Simulation summary

Ca₄Sb₂S [I4̄2d], Bi dopant on a Sb site, 1 in 8 / HSE06 / theoretical largest gap near E_F 1.596 eV / theoretical occupied-unoccupied gap 1.596 eV
In₄AlP₂As₃ [Imm2], Si dopant on a P site (next to 4 In), 1 in 6 / HSE06 / theoretical largest gap near E_F 0.943 eV / theoretical occupied-unoccupied gap 0.000 eV
Ga₆AlN₇ [R3m] / HSE06 / theoretical largest gap near E_F 3.274 eV / theoretical occupied-unoccupied gap 3.274 eV
Mg₃Pb₄S₃Se₄ [Cm] / HSE06 / theoretical largest gap near E_F 0.785 eV / theoretical occupied-unoccupied gap 0.785 eV
CaAg2S2 [P-3m1], Hg substituting for Ag, 1 in 18 / PBEsol0 (remark: doubtful) / theoretical largest gap near E_F 0.890 eV
GaAl₃N₄ [P4̄m2], neutral N vacancy (next to 2 Al and 2 Ga), 32-atom cell / HSE06 / theoretical largest gap near E_F 2.477 eV / theoretical occupied-unoccupied gap 0.000 eV; vs measured: Al0.75Ga0.25N (alloy, wurtzite, P63mc): band gap = 5.25 eV (film, 300 K, deep-UV photoluminescence)
aluminum arsenide, neutral interstitial O, 32-atom cell / HSE06@PBE / theoretical largest gap near E_F 1.960 eV / theoretical occupied-unoccupied gap 1.960 eV; vs measured: undoped AlAs (F-43m): band gap = 2.2 eV (0 K)
CdHg₂STe₂ [Cm], Mg dopant on a Cd site, 1 in 6 / HSE06 / theoretical largest gap near E_F 0.704 eV / theoretical occupied-unoccupied gap 0.704 eV
YAgHfS₄ [Imma], neutral Y vacancy, 28-atom cell / HSE06 (remark: doubtful: the moment doesn't fit the electron count, so bands are partly filled on this k-mesh) / theoretical largest gap near E_F 1.253 eV / theoretical occupied-unoccupied gap 0.000 eV / net magnetic moment of the simulation cell (spin only) 2.5 μ_B / largest local magnetic moment (spin contribution) 0.240 μ_B
InAl2AsSb2 [Imm2] / DD-RSH-CAM / theoretical largest gap near E_F 1.454 eV / theoretical occupied-unoccupied gap 1.454 eV
La2TaNbO8 [C2], neutral O vacancy (site 2 of 4), 24-atom cell / GW (G0W0 from PBEsol) / theoretical largest gap near E_F 2.694 eV / theoretical occupied-unoccupied gap 2.148 eV
KZn₄P₃ [R3̄m], Hg dopant on a Zn site (4-fold site), 1 in 16 / vdW-DF-cx / theoretical largest gap near E_F 0.272 eV / theoretical occupied-unoccupied gap 0.272 eV
Cu₂InGaSe₄ [I4̄2m], Cd dopant on a Ga site, 1 in 4 / HSE06 / theoretical largest gap near E_F 0.821 eV / theoretical occupied-unoccupied gap 0.000 eV
CsK₂ScP₂O₈ [P3̄m1], neutral Cs antisite on the K site, 28-atom cell / r²SCAN+rVV10 / theoretical largest gap near E_F 4.712 eV / theoretical occupied-unoccupied gap 4.712 eV
BaLaAuTe₃ [P2₁/m], neutral Te vacancy (next to 3 Au, 2 Ba and 1 La), 24-atom cell / r²SCAN / theoretical largest gap near E_F 0.848 eV / theoretical occupied-unoccupied gap 0.848 eV
palmierite-type Ba3Nb2O8 [R-3m] / DD-r²SCANH / theoretical largest gap near E_F 7.525 eV / theoretical occupied-unoccupied gap 7.525 eV
Ga₇P₃As₄ [R3m] / HSE06 / theoretical largest gap near E_F 1.715 eV / theoretical occupied-unoccupied gap 1.715 eV
chalcopyrite magnesium germanium phosphide / LDA / theoretical largest gap near E_F 1.330 eV / theoretical occupied-unoccupied gap 1.330 eV; vs measured: MgGeP2 (sphalerite, F-43m): band gap = 2.0 eV
hexagonal delafossite ScCuO₂, La dopant on a Sc site, 1 in 8 / HSE06 / theoretical largest gap near E_F 3.520 eV / theoretical occupied-unoccupied gap 3.520 eV; vs measured: undoped ScCuO2 (3-layer polytype, R-3m): optical gap = 3.88 eV (powder, UV-vis absorption spectra)
CdZnS2 [P3m1], neutral Cd vacancy (site 3 of 3), 36-atom cell / LDA (remark: doubtful: the moment doesn't fit the electron count, so bands are partly filled on this k-mesh) / theoretical largest gap near E_F 1.075 eV / theoretical occupied-unoccupied gap 0.000 eV
Na3TeH [P63/mmc] / HSE06 / theoretical largest gap near E_F 3.393 eV / theoretical occupied-unoccupied gap 3.393 eV
K₂PbZrTe₄ [P2/m], neutral Pb antisite on the Te site (next to 3 K, 1 Pb and 2 Zr), 32-atom cell / HSE06 / theoretical largest gap near E_F 0.813 eV / theoretical occupied-unoccupied gap 0.813 eV
InAl₃P₄ [R3m], Tl dopant on an In site, 1 in 4 / r²SCAN / theoretical largest gap near E_F 1.357 eV / theoretical occupied-unoccupied gap 1.357 eV
Ga₃Al₃P₅As [P2] / LDA / theoretical largest gap near E_F 1.369 eV / theoretical occupied-unoccupied gap 1.369 eV
Ge₃Si₃N₈ [P6̄], C dopant on a Ge site, 1 in 6 / LDA / theoretical largest gap near E_F 2.463 eV / theoretical occupied-unoccupied gap 2.463 eV
Ba2ZnReO6 [Fm-3m], Pb substituting for Ba, 1 in 8 / r²SCAN / theoretical largest gap near E_F 2.131 eV / theoretical occupied-unoccupied gap 0.000 eV
Zn₄S₃Te [Amm2], Se dopant on a Te site, 1 in 4 / HSE06 / theoretical largest gap near E_F 1.994 eV / theoretical occupied-unoccupied gap 1.994 eV
HgZn₅SeTe₅ [Cm] / HISS / theoretical largest gap near E_F 1.826 eV / theoretical occupied-unoccupied gap 1.826 eV
MnBi₂Te₄ [P1̄] / r²SCAN0 (remark: not the ground state; doubtful) / theoretical largest gap near E_F 1.944 eV / theoretical occupied-unoccupied gap 1.944 eV; vs measured: MnBi2Te4 (R-3m): band gap = 0.17 eV (single crystal, 30 K, infrared interband onset)
PbB₂Se₄ [I422] / r²SCANh / theoretical largest gap near E_F 2.652 eV / theoretical occupied-unoccupied gap 2.652 eV
vanadium monoselenide [Cmcm], W dopant on a vanadium site, 1 in 16 / HSE06 / theoretical largest gap near E_F 1.080 eV / theoretical occupied-unoccupied gap 1.080 eV / net magnetic moment of the simulation cell (spin only) 1 μ_B / largest local magnetic moment (spin contribution) 2.570 μ_B
SnHgS2 [P-3m1] / BLYP / theoretical largest gap near E_F 0.284 eV / theoretical occupied-unoccupied gap 0.284 eV